Compound	Symmetry	experiment	Theory	Remark	Result
Sr2CuMnO5	Pmmm	-	r2SCAN+U	-	volumetric mass density 5.66 g/cm3; E_hull (compound itself excluded from the hull) 33 meV/atom; DOS(E_F) 0.03 per eV per atom
BaCu2Te2 (barium copper telluride)	I4/mmm, No. 139	-	r2SCAN+rVV10	-	calculated electronic band gap 0.35 eV
RbS	P-62m	-	r2SCAN+rVV10	-	magnetic moment per atom 0.00 μB per atom
Sr3VO5 (strontium vanadium oxide)	P4/mmm, No. 123	-	r2SCAN+U	the magnetic order is undecided	largest site-resolved magnetic moment 0.81 μ_B; μ_0M 0.09 T; modulus of the electron spin polarization P(E_F) 100 %; energy change from FM to the most stable non-FM ordering 0.0 meV per magnetic atom
Li3Fe2PdF12	Cmm2	-	r2SCAN+U	-	volumetric mass density 3.88 g/cm3; E_hull (compound itself excluded from the hull) 16 meV/atom
Ti4Ta7C7F2	P3m1	-	DFT (r2SCAN)	-	magnetic moment per atom 0.00 μB per atom
LiZn2InSe4 (lithium zinc indium selenide)	I-4, No. 82	-	the Wannier-Mott model (on r2SCAN's masses and permittivity)	-	calculated E_b of the optical-gap exciton 0.04 eV
Bi2O3	P21/m	Bi2O3 (P-421c): volume = 16.91 Å³/atom (diffraction)	r2SCAN+rVV10	-	cell volume per atom 16.0 Å³/atom